Q: What does LDA give for a freestanding sheet of ScFeCl6 (R3, no. 146) (2 layers)?
A: The largest single-site spin moment (m_max) is 3.920 μ_B.

Q: What does PBEsol give for GaAlPSb (P3m1, no. 156)?
A: The average volume per atom is 24.5 Å3/atom.

Q: What does PET-OMAD-S (machine-learned potential) give for a (10-10)-oriented dhcp K surface (P63/mmc, no. 194) (12.2 Å film)?
A: The γ_surf is 0.07 J m-2.
When K (bcc, Im-3m) is measured, the mean surface energy is 0.149 J/m².

Task: estimate the TPSS result for Va_{Al}[0] in ordered In0.5Al0.5N (P3m1, no. 156) (36-atom cell, from the pure elements) (remark: doubtful: it includes the strain energy of another functional's geometry).
Answer: defect formation energy 8.52 eV

Task: estimate the HSE06 result for Au_{Pt} in half-Heusler ScPtSb (1 in 8) (remark: doubtful).
Answer: net spin magnetic moment per cell 0.219 μ_B and largest single-site spin moment (m_max) 0.010 μ_B

Task: estimate the LDA result for a (110)-oriented β-NiAl surface (18.4 Å film).
Answer: vacuum work function 4.86 eV
When it is measured, the work function is 4.81 eV (CsCl structure (B2), (110) face, photoemission low-energy cutoff).

Q: What does PBEsol give for Sn substituting for W (site 1 of 2) in WMo3N4 (Cm) (1 in 4)?
A: The electronic density of states near the Fermi level (within about 0.4 eV) is 0.405 states/eV per atom.

Task: estimate the HSE06@PBE result for a (001)-oriented AlN surface (Fm-3m, no. 225) (18.2 Å film).
Answer: calculated lowest direct bandgap 4.423 eV
Experimentally, AlN (F-43m) has a smallest direct gap of 5.93 eV (film, spectroscopic ellipsometry).